{"compound": "Ag2HgSiSe4", "space_group": "I-42m", "method": "HSE06 with spin-orbit coupling where it matters, averaged at 300 K, over all directions", "average hole effective mass (HSE06) [m0]": 0.88}
{"compound": "monoclinic Sb(BF4)F4", "space_group": "P2_1/c, #14", "method": "DD-r²SCANH with spin-orbit coupling", "computed electronic band gap [eV]": 11.39}
{"compound": "hexagonal Ca2Co2Cl", "space_group": "P6_3/mmc, #194", "method": "DFT-r2SCAN", "bulk modulus B [GPa]": 54}
{"compound": "LaRhTeO6", "space_group": "P-31c", "system": "neutral O vacancy", "method": "DFT-HSE06", "total magnetic moment change ΔM upon vacancy formation [μ_B]": 0.00}
{"compound": "hexagonal V5P3N", "space_group": "P6_3/mcm, #193", "method": "DFT-r2SCAN", "shear modulus μ [GPa]": 102, "elastic modulus [GPa]": 262}
{"compound": "V5Ga2C3", "space_group": "R-3m", "method": "DFT-r2SCAN", "D_calc [g/cm^3]": 6.37, "decomposition energy (negative if stable) [meV/atom]": -1, "atomisation energy per atom [eV/atom]": 5.77, "Fermi-level density of states [per eV per atom]": 0.51}
{"compound": "tetragonal Hf4CN", "space_group": "I4_1md, #109", "system": "spin-unpolarized", "method": "DFT-r2SCAN", "V/N [A^3/atom]": 15.8}
{"compound": "hexagonal Th5Pb4(30-34) surface", "space_group": "P6_3/mcm, #193", "method": "DFT-r2SCAN", "WF [eV]": 3.54}
{"compound": "orthorhombic Cu2GeTe2S(100) surface", "space_group": "Imm2, #44", "method": "DFT-r2SCAN", "surface energy γ [J/m^2]": 0.34}
{"compound": "monoclinic BaBS3(11-2) surface", "space_group": "P2_1/c, #14", "method": "r²SCAN+rVV10", "surface energy γ [J/m^2]": 0.52}
{"compound": "cubic Eu3HgO", "space_group": "Pm-3m, #221", "method": "r²SCAN+rVV10", "computed electronic band gap [eV]": 0.00}
{"compound": "rhombohedral YZrN2", "space_group": "R-3m, #166", "method": "DFT-r2SCAN", "shear modulus μ [GPa]": 156, "elastic modulus [GPa]": 378}
{"compound": "monoclinic CuMnO2", "space_group": "C2/m, #12", "method": "DFT-r2SCAN", "shear modulus μ [GPa]": 45, "elastic modulus [GPa]": 121}
{"compound": "Ca8Ta11SbO38", "space_group": "P2", "system": "(010) surface", "method": "DFT-r2SCAN", "surface energy γ [J/m^2]": 1.07}
{"compound": "monoclinic Cu2CdSiTeSe3(001) surface", "space_group": "Cm, #8", "method": "DFT-r2SCAN", "remark": "may be polar", "surface energy γ [J/m^2]": 0.68}
{"compound": "cubic Cd3BeTe4", "space_group": "P-43m, #215", "system": "start: r²SCAN", "method": "G₀W₀@r²SCAN", "lowest direct E_g^QP (G0W0 from r2SCAN) [eV]": 2.39, "r2SCAN-based G0W0 direct–fundamental gap difference [eV]": 0.00}
{"compound": "monoclinic Cs2Hf2O5", "space_group": "C2/m, #12", "system": "neutral vacancy on the O sublattice", "method": "DFT-r2SCAN", "total magnetic moment change ΔM upon vacancy formation [μ_B]": 0.00}
{"compound": "tetragonal Ba2Bi(001) surface", "space_group": "I4/mmm, #139", "method": "RPA, on RPBE's structures", "remark": "relaxed again to a volume 9% larger than its try's", "OH adsorption energy (RPA) [eV]": -0.61}
{"compound": "LiH2SeI", "space_group": "Pmma", "method": "optB86b-vdW", "V/N [A^3/atom]": 20.7}
{"compound": "NaAsS2", "space_group": "P21/c", "system": "(010) surface", "method": "DFT-r2SCAN", "valence band maximum below the vacuum level [eV]": 5.51}
{"compound": "hexagonal GdGa2", "space_group": "P6/mmm, #191", "method": "DFT-r2SCAN", "shear modulus μ [GPa]": 63, "elastic modulus [GPa]": 150}
{"compound": "HfSi2O6", "space_group": "C2/c", "system": "Al on Si's site", "method": "the study of a defect (r²SCAN, against HSE06's band edges, with one trapped carrier's self-interaction removed)", "defect formation energy at mid-gap under the most favorable growth conditions [eV]": 0.04}
{"compound": "C49 HfSi2", "space_group": "Cmcm, #63", "method": "DFT-PBEsol", "shear modulus μ [GPa]": 102, "elastic modulus [GPa]": 247}
{"compound": "Ta3Al2N", "space_group": "P4132", "system": "interstitial O", "method": "DFT-r2SCAN", "interstitial oxygen binding energy [eV]": 2.10, "ΔV on adding one O atom [Å³]": 7.8, "change in total magnetic moment of the cell on adding one O atom [μ_B]": 0.00}
{"compound": "tetragonal Ta2NbN", "space_group": "P4/nmm, #129", "method": "DFT-r2SCAN", "computed electronic band gap [eV]": 0.00}
{"compound": "orthorhombic Y2Cu3Si", "space_group": "Pmm2, #25", "method": "RPBE", "RPBE-calculated oxygen adsorption energy ΔE_O* [eV]": -2.07}
{"compound": "orthorhombic La2P4O13", "space_group": "C222_1, #20", "method": "DFT-HSE06", "computed E_g (direct) [eV]": 7.39}
{"compound": "triclinic Sr4Mg4HgCo3(PO4)8", "space_group": "P1, #1", "method": "r²SCAN+U", "shear modulus μ [GPa]": 38, "elastic modulus [GPa]": 100}
{"compound": "hexagonal Zr5Sn3C", "space_group": "P6_3/mcm, #193", "method": "DFT-PBEsol", "V/N [A^3/atom]": 19.6, "experiment": "volume = 19.82 Å³/atom (diffraction)"}
{"compound": "MnRh4", "space_group": "I4/m", "method": "DFT-r2SCAN", "ΔE for the lowest-energy site swap of two unlike atoms [eV]": 0.22}
{"compound": "hexagonal CeZnGe(10-14) surface", "space_group": "P6_3/mmc, #194", "method": "RPBE", "remark": "on (10−14), next to Ce and Zn", "RPBE dissociative adsorption energy of CO2 (adjacent fragments) [eV]": -1.91}
{"compound": "orthorhombic MgPd4Ag", "space_group": "Cmmm, #65", "method": "DFT-r2SCAN", "V/N [A^3/atom]": 15.4}